* Li3Fe2CrO6 (C2/m): DFT-r2SCAN volume 8.9 Å³/atom
* Ba4Nb4O11 (#123): DFT-r2SCAN volume 14.5 Å³/atom
* fergusonite LuO4Ta (#15): DFT-HSE06 volume 11.9 Å³/atom; vs experiment: LuO4Ta (P2/c): volume 11.92 Å³/atom (diffraction)
* BiS2 (#12): r²SCAN+rVV10 volume 24.0 Å³/atom
* HS2Sc (#36): vdW-DF3-opt2 volume 19.3 Å³/atom
* C2N2SeS2 (Pnma): r²SCAN+rVV10 volume 18.9 Å³/atom; vs experiment: volume 20.39 Å³/atom (diffraction)
* GeSY2 (#141): DFT-r2SCAN volume 23.5 Å³/atom
* Gd4N2S3 (#12): DFT-r2SCAN volume 21.9 Å³/atom
* zabuyelite (Li2CO3) (C2/c): r²SCAN+rVV10 volume 9.5 Å³/atom; vs experiment: volume 9.74 Å³/atom (diffraction)
* Be15Ge16MgP32 (#81): DFT-HSE06 volume 17.7 Å³/atom
* Ni5AsSe2 (I4/mmm): DFT-r2SCAN volume 14.9 Å³/atom
* Bi3Nb12WO36 (P1): DFT-r2SCAN volume 12.9 Å³/atom
* Bi2O5S (#1): r²SCAN+rVV10 volume 14.1 Å³/atom
* Pd2TeTl (#57): r²SCAN+rVV10 volume 21.2 Å³/atom
* Cu2S3SeSiZn (#7): DFT-r2SCAN volume 18.7 Å³/atom
* Sm2Co5Ga2 (R-3m), no spin: DFT-r2SCAN volume 14.7 Å³/atom
* NiMn31N32 (I4/mmm): DFT-r2SCAN volume 9.2 Å³/atom
* K2S3Ti (#15): DFT-r2SCAN volume 26.5 Å³/atom
* HfLa3Sb5 (#193): r²SCAN+rVV10 volume 28.3 Å³/atom
* BaSrCeBiO6 (P-1): DFT-r2SCAN volume 16.4 Å³/atom
* AlCuMg2Se4 (#121): DFT-HSE06 volume 24.1 Å³/atom
* low cristobalite (O2Si): DFT-r2SCAN volume 14.3 Å³/atom; vs experiment: volume 14.36 Å³/atom (301 K, diffraction)
* CuGa5Se8 (#5): DFT-r2SCAN volume 23.8 Å³/atom
* OSe3Te (#1): r²SCAN+rVV10 volume 25.6 Å³/atom